First-principles data

SnNi in #62, uniaxial strain ε = -0.75% along [001]
functional: PBEsol
atomic volume: 16.1 A^3/atom
measured: unstrained SnNi (P63/mmc): volume 18.18 Å³/atom (diffraction)

ordered Sn₀.₂₅Si₀.₇₅ in #156
functional: PBE
atomic volume: 24.0 A^3/atom